[HSE06] Ni2AgCu5 (Pmm2), -3% uniaxial strain along [100]: average volume per atom = 12 A^3/atom
[r²SCAN] Lu3Si7 (Cmmm): average volume per atom = 18 A^3/atom
[PET-OMat-S (machine-learned potential)] Sc4RhCu2In (R-3m, No. 166), strained +4.5% in shear between [0001] and [1-100]: strain energy Es = 4.073 meV atom⁻¹, shearing stress (τ) = 1.551 GPa
[r²SCAN] gamma-Ti3O5, -3.6% uniaxial strain parallel to [100]: lattice constant a = 9.740 Å, unit cell dimension b = 5.097 Å, cell parameter along the c axis = 7.230 Å, mass per unit volume = 4.424 g/cm^3, mean NN distance = 1.945 Å, shortest center-to-vertex distance in the Ti coordination polyhedron = 1.884 Å [expt.: Ti3O5 (C2/c): a = 10.115, b = 5.074, c = 7.182 Å (on the paper's own axes); unstrained Ti3O5 (γ, monoclinic, C2/c): density 4.35 g/cm³ (X-ray density)]
[r²SCAN] GaVO4 (I41/amd, No. 141) (remark: doubtful): electron effective mass m* = 1.95 m₀
[vdW-DF2] MnFe2Pt2Ni5 (P4mm, No. 99) (remark: doubtful: it includes the strain energy of another functional's geometry): E_form = 0.0 eV per atom
[r2SCANh] C4Cl6 (R-3m, No. 166), at a pressure of 4.5 GPa: calculated lowest direct bandgap = 5.021 eV
[SevenNet-0 (machine-learned potential)] W2Ru7Pt (P3m1, No. 156): elastic stiffness constant C44 = 31.84 GPa, Poisson's ratio νH in the Hill approximation = 0.439, longitudinal wave speed cL in a polycrystal = 4.885 km s⁻¹, polycrystalline transverse sound velocity = 1.617 km s⁻¹, Debye temperature from elastic constants = 223.6 K
[MGGAC] TiNbMn2 (P4/mmm, No. 123): near-Fermi-level density of states (DOS, window half-width ≈ 0.2 eV) = 0.556 states/eV per atom, degree of spin polarisation around EF = -47.22 %, largest local magnetic moment (spin contribution) = 0.646 μB
[HSEsol+SOC] NaBa4Ta3O12 (Im-3m, No. 229): electron effective mass m* = 0.74 m₀
[GGA-PBEsol] SrMoS4 (I41/amd, No. 141): electron effective mass m* = 0.52 m₀
[MACE-MPA-0 (machine-learned potential)] Sr2ZrRuO6 (Fm-3m, No. 225): longitudinal wave speed cL in a polycrystal = 6.662 km s⁻¹, polycrystalline transverse sound velocity = 3.510 km s⁻¹, Debye temperature from elastic constants = 489.5 K
[GGA-PBEsol] KSnAs (P63mc, No. 186): directional harmonic mean hole mass ⟨1/mh*⟩⁻¹ = 0.304 m₀
[HSE06] Pb2ScBiO6 (R-3, No. 148), +1.5% uniaxial strain parallel to [0001]: average Poisson strain = -0.279 %
[GGA-PBEsol] Y2Si2O7 (P21/m, No. 11), +2% (001) biaxial strain: electron effective mass m* = 0.47 m₀
[r²SCAN] MnCr2SiSe6 (R3), +2% biaxial strain in the (0001) plane: average volume per atom = 21 A^3/atom